First-principles data

We ran PBEsol+D3 on a two-dimensional crystal of germanium monophosphide and found that its valence band maximum below the vacuum level is 5.6 eV.

When Nb$_{2}$W$_{2}$S$_{5}$TeSe$_{2}$ [Pm] is calculated with r2SCAN+D3(BJ), the average distance between Se and its 3 nearest neighbours is 2.561 angstrom and the average distance between Te and its 3 nearest neighbours is 2.838 angstrom.

In experiments on bulk NiSbS (P213), the band gap is 0 eV (metallic, no gap). When a ullmannite nickel antimonide sulfide(001) slab (film 5.9 angstroms in thickness) is calculated with PBEsol, the computed energy gap is 0.0 eV.

When the neutral Al self-interstitial in In$_{3}$AlO$_{6}$ (indium aluminum oxide) [R3] (relative to the pure elements, supercell of 40 atoms) is calculated with LDA (remark: doubtful: it includes the strain energy of another functional's geometry), the E$_{f}$ is -0.1 eV.

We ran WC on a 2D form of Mo2ReS5Se (remark: doubtful) and found that its WF is 4.4 eV.

We ran PBE on a Si substitutional on P (next to 1 Ga and 3 In) in In$_{2}$Ga$_{2}$AlP$_{5}$ (indium gallium aluminum phosphide) [R3m] (5% Si-doped) (remark: doubtful: the moment doesn't fit the electron count, so bands are partly filled on this k-mesh) and found that its computed max. energy gap near E$_{F}$ is 0.383 eV and its computed ε(lowest unoccupied) − ε(highest occupied) is 0.000 eV.

When bulk ScN (Fm-3m) is measured, the band gap is 0.9 eV. When a rock salt scandium(III) nitride(001) slab [Fm-3m] (film 11.3 angstroms in thickness) is calculated with HSE03, the computed energy gap is 0.8 eV.

When a Cd dopant on an In site in Al2GaInSb4 [P222, no. 16] (25% Cd) is calculated with PBEsol, the a-axis lattice constant is 3.147 angstrom, the b-axis lattice constant is 7.747 angstrom, the c is 7.807 angstrom, the mean dopant–neighbour distance over the 6 closest atoms is 3.002 angstrom and the relative change in volume per atom is -0.417 %.

When the (11-20) surface of MgZnTe2 [P3m1] (6.6 Å film) is calculated with PBEsol, the computed E$_{g}$^dir is 2.347 eV.

We ran PBEsol on NaLi4ReO6 [C2] and found that its ΔH$_{mix}$ relative to Na$_{5}$ReO$_{6}$ (C2/m) and Li$_{5}$ReO$_{6}$ (C2/m) is 21.53 meV atom⁻¹.

When Sn$_{4}$S$_{6}$TeSe [Pm] is calculated with PBE+D3(BJ), the V/N is 24 Å³ per atom.

We ran PBE+D3(BJ) on a two-dimensional crystal of BiSbSe$_{2}$Te [R3m] (3L) and found that its CBM depth below vacuum is 4.8 eV.

When an yttrium nickel borocarbide(100) slab [I4/mmm] (film 7.0 angstroms in thickness) is calculated with RPBE, the DOS within ~0.2 eV of E$_{F}$ is 0.487 states/eV per atom.

When a (11-20) slab of ScIn$_{3}$C$_{3}$ (scandium indium carbide) [P-6m2] (film 5.7 angstroms in thickness) is calculated with r2SCAN, the surface energy γ is 1.1 J m-2.

We ran PBEsol on a two-dimensional crystal of Bi$_{4}$Sb$_{2}$Te$_{3}$S$_{6}$ and found that its average nearest-neighbour interatomic distance is 2.779 angstrom, its out-of-plane distance between the outermost atoms is 7.248 angstrom, its a-axis lattice constant is 4.066 angstrom, its b-axis lattice constant is 10.82 angstrom, its average distance between Te and its 3 nearest neighbours is 3.015 angstrom and its average distance between S and its 3 nearest neighbours is 2.799 angstrom.

When Be$_{3}$MgO$_{4}$ (beryllium magnesium oxide) [I-42m] is calculated with r2SCAN, the a-axis lattice constant is 4.032 angstrom and the c is 7.801 angstrom.

We ran SevenNet-l3i5 (machine-learned potential) on a (110) slab of TiMoCoAu intermetallic [P4mm] (film 4.5 angstroms in thickness) and found that its surface energy γ is 1.6 J m-2.

We ran PET-OMat-S (machine-learned potential) on a Si substitutional on P in Na$_{4}$HgP$_{2}$ (sodium mercury phosphide) [R-3m] (1-in-8 replacement) and found that its substitution energy E$_{sub}$ is 1.9 eV.

Measurements on bulk Na3Sb (α, P63/mmc) find a band gap of 1.1 eV. When a Na3As-type trisodium antimonide(0001) slab (film 14.3 angstroms in thickness) is calculated with PBE+D3, the computed energy gap is 0.6 eV.

When a neutral W vacancy in WMoO4 [P-6m2] (24-atom cell) is calculated with LDA, the total spin magnetic moment of the cell is 0.099 μB and the highest spin magnetic moment among all atomic sites is 0.020 μB.

We ran PBEsol on Cu$_{2}$InAlO$_{4}$ (copper indium aluminum oxide) [P-3m1] and found that its a-axis lattice constant is 3.068 angstrom, its c is 11.51 angstrom, its D$_{calc}$ is 5.890 g/cm^3, its average nearest-neighbour interatomic distance is 1.889 angstrom and its minimum nearest-neighbour distance is 1.830 angstrom.

When an Ag substitutional on Au in CaAu$_{2}$Cd intermetallic [Fm-3m] (1-in-16 replacement) is calculated with LAK (remark: doubtful: it includes the strain energy of another functional's geometry), the substitution energy E$_{sub}$ is 0.8 eV.

When a trigonal GST-124(10-11) slab (film 3.7 angstroms in thickness) is calculated with r2SCAN (remark: doubtful: it includes the strain energy of another functional's geometry), the surface energy γ is 0.3 J m-2.

We ran revPBE+D3(BJ) on D019 Mg$_{3}$Al and found that its DOS within ~0.4 eV of E$_{F}$ is 0.426 states/eV per atom.